Simulation summary

| compound | space group | case | experiment | theory | calculated band gap [eV] |
|---|---|---|---|---|---|
| monoclinic Cu2GeS3 | Cc | - | band gap = 1.59 eV (exciton photoluminescence) | r2SCAN | 0.4 |
| Li2CaPH | Cmcm | - | - | WC | 1.1 |
| Pb2Sn2TeSSe2 | Cm | 1 + 1 superlattice | - | rev-vdW-DF2 | 0.5 |
| BaAgSb | P63/mmc | - | - | HSE06 | 0.6 |
| silver gold aluminum sulfide (AgAuAl$_2$S$_4$) | P3m1 | 2:2 superlattice | - | TPSS | 1.4 |
| MgZnC | R-3m | 2 + 2 superlattice | - | HSE06 | 0.9 |
| titanium tin sulfide (TiSnS$_4$) | Imma | 1:1 superlattice | - | TPSSh | 0.6 |
| intermetallic Zr$_6$SnPb | P-3m1 | 2:2 superlattice | - | r2SCAN | 0.0 |
| MoTaTi$_2$GeSi | P4mm | 1:1 superlattice | - | vdW-DF3-opt2 | 0.0 |
| potassium gallium disulfide (KGaS$_2$) | C2 | - | - | LDA | 2.8 |
| cubic TiS2 | Fd-3m | - | TiS2 (CdI2 type, P-3m1): band gap = 0.3 eV (single crystal) | HLE17 | 0.0 |
| LaCaTeSe | P4/mmm | 3:3 superlattice | - | HSE12 | 0.0 |